DFT results

When C4H16Cl4CuN2O2 (C2/c, No. 15) is calculated with r2SCAN+rVV10 shifted to the HSE06 gap, the RI at 589 nm (along b) is 1.63, the RI at 589 nm (6° from the c axis) is 1.67 and the refractive index at 589 nm nearly normal to the bc plane is 1.70. We ran r2SCAN on CuPtLa2 (P21/m, No. 11) and found that its shortest Pt–Cu bond length is 2.87 Å and its shortest La–Pt bond length is 3.06 Å. When C28H30MnN6O8S2 (P-1, No. 2) is calculated with r2SCAN+rVV10, the EFG V_zz (Mn) is -1.73 ×10²¹ V/m², the η of the EFG at Mn is 0.99, the Mn quadrupolar coupling constant C_Q (absolute value) is 13.8 MHz, the frequency of the uppermost Mn NQR line is 3.67 MHz, the EFG V_zz (S) is 20.9 ×10²¹ V/m² and the η of the EFG at S is 0.07. We ran r2SCAN+rVV10 on La8P3Te4Se (R-3m, No. 166) and found that its reflectance at 450 nm is 26 %, its reflectance at 550 nm is 23 %, its reflectance at 633 nm is 14 % and its reflectance at 650 nm is 13 %. When Ca3Au2Zn2P4 (P-3m1) is calculated with r2SCAN, the average Bader volume of Ca is 13.4 Å3, the average Bader volume of Au is 24.7 Å3, the average Bader volume of Zn is 14.9 Å3 and the average Bader volume of P is 25.7 Å3. When W6VTa (P4/mmm, No. 123) is calculated with r2SCAN, the Im ε_inter at ħω = 3 eV is 20 and the Im ε_inter at ħω = 5 eV is 20. When Sn2In3NiY3 (P-62m, No. 189) is calculated with r2SCAN, the K is 70.4 GPa. We ran r2SCAN on PdRb3H5 (P4/mbm, No. 127) and found that its mean atomic volume is 20.0 Å³/atom. Experimentally, it has a volume of 20.24 Å³/atom (diffraction).